Calculated properties

MnP-type NiGe by LDA → cell parameter a 5.237 Å, b-axis lattice constant 3.426 Å, lattice parameter c 5.679 Å, volumetric mass density 8.560 g/cm3, mean NN distance 2.298 Å, shortest interatomic distance d_min 2.298 Å [lab value: a = 5.381, b = 3.428, c = 5.811 Å (diffraction, on the paper's own axes)]